InGaSe2 (space group R-3m) | vdW-DF-C09 | lowest ω_opt(Γ) (< 0 if imaginary) 77.19 cm^-1
bromellite (beryllium oxide) | GGA-PBEsol | calculated energy gap 7.52 eV [experimental value: band gap 10.6 eV (wurtzite)]